DFT results

- low cristobalite (silica), +1% uniaxial strain along [110]: RPBE computed smallest direct gap 5.772 eV; vs measured: unstrained SiO2 (P42/mnm): optical gap = 8.75 eV (single crystal, 290 K, optical absorption threshold)
- GaAl2N3 (space group P3m1), +3% biaxial strain in the (0001) plane: GW (G0W0@LDA) computed smallest direct gap 3.838 eV; vs measured: GaAl2N3 (alloy, P63mc): band gap = 4.87 eV (film, optical transmittance and reflectance)